## calcium copper platinum silicide CaCuPtSi$_2$ (I$\bar{4}$m2), +1.2% biaxial strain in the (001) plane
r2SCAN+SOC results
mean atomic volume: 16.9 Å³ per atom

## Ba (Im$\bar{3}$m), +3% biaxial strain in the (001) plane
r2SCAN results
mean atomic volume: 67.4 Å³ per atom
observed: unstrained Ba (Im-3m): volume = 63.44 Å³/atom (300 K, diffraction)

## yttrium scandium germanide YScGe (P4/nmm)
PBEsol results
mean atomic volume: 22.4 Å³ per atom

## TiZr$_4$ intermetallic (R$\bar{3}$m)
LDA results
mean atomic volume: 20.1 Å³ per atom

## CdHg2Zn2S5 (R3m)
vdW-DF results
mean atomic volume: 25.5 Å³ per atom

## α-B (R-3m), -0.75% uniaxial strain along [11-20]
PBEsol results
mean atomic volume: 7.1 Å³ per atom
observed: unstrained B (R-3m): volume = 7.32 Å³/atom (diffraction)

## BaRhIrSn2 (I-4m2)
SG4 results
mean atomic volume: 23.2 Å³ per atom

## Fe$_7$Pd intermetallic (Im$\bar{3}$m)
r2SCAN results
mean atomic volume: 12.3 Å³ per atom

## HfTiNbPd intermetallic (Cmm2)
r2SCAN results
mean atomic volume: 17.6 Å³ per atom

## ZnIn4Sb4S (R3m)
HSE06 results
mean atomic volume: 32.4 Å³ per atom

## CaMg2Se3 (Immm)
r2SCAN results
mean atomic volume: 22.4 Å³ per atom

## ZnSiN2 (P3m1), at 3 GPa
r2SCAN results
mean atomic volume: 10.3 Å³ per atom

## MgLaAg$_2$Al intermetallic (I$\bar{4}$m2)
PET-OMat-S (machine-learned potential) results
mean atomic volume: 22.9 Å³ per atom

## Nb$_4$Se$_3$S$_5$ (Cm)
BEEF-vdW results
mean atomic volume: 21.9 Å³ per atom

## niobium zirconium tantalum silicide NbZrTa$_2$Si$_2$ (Fmm2)
r2SCAN results
mean atomic volume: 16.8 Å³ per atom

## KYIn$_2$I$_5$Cl (P1)
r2SCAN results
mean atomic volume: 44.5 Å³ per atom